Q: What does DFT (LDA) give for ReFeAs [P-62m]?
A: The near-Fermi-level density of states (DOS, window half-width ≈ 0.4 eV) is 0.840 states/eV per atom, the spin polarization around the Fermi energy is 2.24 % and the max. atomic spin moment ms is 0.292 Bohr magnetons.

Task: estimate the DFT-HSE06 result for a substitutional mercury impurity at the boron site (Hg(B)) in w-boron nitride [P63mc] (substitution level 1/18).
Answer: calculated largest Eg near the Fermi energy 4.992 eV, calculated energy gap between occupied and unoccupied states 0.000 eV, total spin magnetic moment of the cell 1 Bohr magnetons and max. atomic spin moment ms 0.173 Bohr magnetons
In the lab, undoped BN (hexagonal layered, P63/mmc) shows a band gap of 6.08 eV (two-photon excitation spectroscopy).

Q: What does r2SCAN+rVV10 give for a substitutional nitrogen dopant (N(C)) in C (carbon) [Fmmm] (substitution level 1/64) (remark: doubtful: the cells may differ in a second way, such as a distortion that only some of them made, so their differences needn't come from the stated change)?
A: The unit cell dimension c is 6.640 Å and the change in cell volume per atom is -1.284 %.

Q: What does DFT-PBE give for a (110)-oriented surface of B2 RuSc [Pm-3m] (film thickness 11.3 Å)?
A: The workfunction is 4.05 eV.